r²SCAN+rVV10 run on BaAg2SiS4 [I222] finished: E_f = -1.07 eV atom⁻¹
r²SCAN+U run on V3Ti2Li3O10 [#12] finished: magnetization M = 0.00 μB/atom
DFT (r2SCAN) run on 3R-MoSe2 [R3m] finished: E_f = -0.75 eV atom⁻¹; vs experiment: MoSe2 (P63/mmc): formation enthalpy = -234.2 kJ/mol (powder, 298.15 K, fluorine-combustion calorimetry)
r²SCAN+U run on MoMgLa2O6 [#2] finished: magnetization M = 0.00 μB/atom
r²SCAN+rVV10 run on Ag2PtTm3 [#164] (remark: 4f moments left out) finished: magnetization M = 0.00 μB/atom
r²SCAN+rVV10 run on In3AsP2 [#9] finished: V/N = 26.3 Å3/atom
r²SCAN+rVV10 run on ordered PbSe0.75S0.25 [#123] finished: elastic shear modulus = 31 GPa, Young's modulus (Y) = 78 GPa
DFT (r2SCAN) run on HgAg26F27(100) [#225] finished: surface energy = 0.37 J/m^2
hybrid DFT (HSE06) run on Mg7SiN6 [#72] finished: calculated energy band gap = 2.80 eV
DFT (r2SCAN) run on NbTi2O6 [#162] finished: magnetization M = 0.11 μB/atom
DFT (r2SCAN) run on LiSr2ReN4 [P21/m] finished: magnetization M = 0.00 μB/atom
DFT (r2SCAN) run on MgSc3C [#221] finished: calculated density = 2.91 g/cm³, signed distance to the hull of all other phases (positive above) = -27 meV per atom, cohesive energy of the solid = 4.68 eV atom⁻¹, total density of states (TDOS) at EF = 0.47 per eV per atom
the study of a defect (r²SCAN, against HSE06's band edges) run on Zn3TeS2 [#9], aluminum substituting for zinc (Al_Zn) finished: E_f(defect) at EF = (EV + EC)/2 for the most favorable chemical potentials = 0.09 eV
DFT (r2SCAN) run on Sc2BiTe [Pbcm], (010) surface finished: surface energy = 0.75 J/m^2
DFT (r2SCAN) run on Li2BaP2 [I4/mmm] finished: high-frequency dielectric constant ε∞ (r2SCAN) = 8.51
the study of doping limits (r²SCAN+rVV10, against HSE06's band edges) run on In2ZnGeN4 [#31] finished: p-type doping limit relative to the valence band maximum = 1.34 eV, n-type pinning energy below the CBM = -1.18 eV